MgSe [P63/mmc] by HSE06 hybrid DFT → calculated band gap 2.92 eV [measured: MgSe (zincblende, F-43m): band gap = 4.0 eV]
fcc Ga by r2SCAN meta-GGA → calculated band gap 0.00 eV [measured: Ga (Cmce): band gap = 0 eV (a metal, no gap)]
tetragonal BiSc₂ [I4/mmm] by DFT (PBE) → calculated band gap 0.00 eV
tetragonal O₄RbRe [I4₁/amd] by r2SCAN meta-GGA → calculated band gap 4.81 eV
RbPb2Ta3O10 [Amm2] by r2SCAN meta-GGA → calculated band gap 2.76 eV
BaSiO3 [Cmc21] by HSE06 hybrid DFT → calculated band gap 5.79 eV
hexagonal BiBr₃ [P6₃/m] by HSE06+D3 → calculated band gap 3.17 eV
orthorhombic BiGaO₃ [Pmc2₁] by r2SCAN meta-GGA → calculated band gap 2.61 eV
vysotskite (PdS) by HSE06 hybrid DFT → calculated band gap 0.85 eV [measured: band gap = 1.6 eV (approximate, n-type)]
tetragonal Cs₂F₂I₂Pb [I4/mmm] by HSE06 hybrid DFT → calculated band gap 3.82 eV
orthorhombic AgAlCs₂P₂ [Ibam] by DD-RSH-CAM with spin-orbit coupling → calculated band gap 2.00 eV
tetragonal Br₆In₂Zr [I4/m] by r2SCAN+rVV10 → calculated band gap 2.41 eV
rhombohedral H₂ILu₃O₃ [R3m] by HSE06 hybrid DFT → calculated band gap 1.97 eV
orthorhombic MgPd₂Sn₂ [Pmmn] by r2SCAN meta-GGA → calculated band gap 0.00 eV
tetragonal AsBa₂Fr₂P [P4mm] by HSE06 hybrid DFT → calculated band gap 1.31 eV
trigonal CaMg₂P₂ [P-3m1] by HSE06 hybrid DFT → calculated band gap 2.08 eV
trigonal F₄O₂PbU [P-3m1] by HSE06 hybrid DFT → calculated band gap 1.80 eV
monoclinic BrCTh [C2/m] by r2SCAN+rVV10 → calculated band gap 0.00 eV
monoclinic Br₃Hg₂I [C2] by HSE06 hybrid DFT → calculated band gap 2.37 eV
KSnVO4 [Cmcm] by HSE06 hybrid DFT → calculated band gap 3.06 eV
monoclinic LaO₉P₃ [C2/m] by HSE06 hybrid DFT → calculated band gap 7.50 eV
rhombohedral AgAu₃S₂ [R-3m] by HSE06 hybrid DFT → calculated band gap 2.35 eV
rhombohedral Pb₂PoTe [R-3m] by HSE06 hybrid DFT → calculated band gap 0.89 eV
trigonal BeBrY [P-3m1] by r2SCAN+rVV10 → calculated band gap 0.00 eV